{"compound": "cubic perovskite ZrBaO₃", "system": "(110) in-plane biaxial strain of +1.6%", "method": "HSE06@PBE", "computed band-gap energy [eV]": 4.78, "experiment": "unstrained ZrBaO3 (perovskite, Pm-3m): band gap = 5.0 eV (powder, optical spectroscopy)"}